We ran DFT-HSE06 on montroydite (HgO) (Pnma) and found that its calculated bandgap energy is 2.4 eV. In experiments on it, the band gap is 1.9 eV (powder).

When NiSi4P4 (P1) is calculated with DFT-HSE06, the calculated bandgap energy is 0.1 eV.

When Ba7Al(BO3)6 (R-3) is calculated with DFT-HSE06, the calculated bandgap energy is 0.0 eV.

When CsFeIrO6 (P312) is calculated with DFT-HSE06, the calculated bandgap energy is 0.8 eV.